Simulation summary

compound	space group	case	functional	remark	result	experiment
BaSr4O5	C2/m	-	r²SCAN+U	-	net spin moment 0.00 μ_B/atom	-
Ni5Fe4 (001)	No. 139	-	r2SCAN	-	work function φ 4.44 eV	-
MoHfO4	No. 13	-	r²SCAN0	-	net spin moment 0.00 μ_B/atom	-
Cu3SiO4	No. 5	-	HSE06	-	calculated band gap 1.36 eV	-
Mn2GeS4	Pnma	-	r2SCAN	-	net spin moment 0.00 μ_B/atom	-
GaZnMn2	No. 123	-	r2SCAN	-	shear modulus 57 GPa; E 142 GPa	-
VNdO3	No. 11	-	r²SCAN+U	4f moments left out	largest site-resolved magnetic moment 1.49 μB; μ0M 0.00 T; min(E_non-FM) − EFM -17 meV per magnetic atom	-
RbMgBO3	P213	-	diffusion Monte Carlo on cohesion (with LDA's fixed nodes)	-	diffusion Monte Carlo cohesive energy 5.45 eV atom⁻¹	-
Ba2(NO3)(OH)3	P-62m	-	rev-vdW-DF2	-	cell volume per atom 13.2 Å³/atom	volume = 13.09 Å³/atom (150 K, diffraction)
Al2GeS	No. 122	-	AFQMC on cohesion (with the RPA's size correction)	-	auxiliary-field QMC cohesive energy E_coh 4.08 eV atom⁻¹; fraction of the cohesive energy due to electron correlation 38 %	-
Al3FeY2	No. 166	-	r2SCAN	-	cell volume per atom 19.4 Å³/atom	-
Rb2SrBe2H8	R-3m	-	r2SCAN	the crystal is unstable	reaction energy for H2 evolution 0.70 eV per molecule	-
B2 ZnTi	No. 221	double counting: fixed, bands: r2scan, kelvin: 600	r²SCAN+DMFT at 600 K with a fixed double counting	-	DMFT magnetic-ion character of the band-edge states (lesser of the two edge values, 0 if there is no gap or a broad band defines it) 0.00 %	-
Mn2SiB2	Cmmm	-	r2SCAN	-	bulk modulus 176 GPa	-
RuMn4Ta5	No. 123	-	r²SCAN+DMFT at 600 K with a fixed double counting	-	DMFT magnetic-ion character of the band-edge states (lesser of the two edge values, 0 if there is no gap or a broad band defines it) 0.00 %; DMFT average long-lived local moment per Mn atom 0.06 μB	-
Ca5V3O12	Pnma	(110) surface	r2SCAN	perhaps lowered by a distortion	surface energy σ 0.76 J m⁻²	-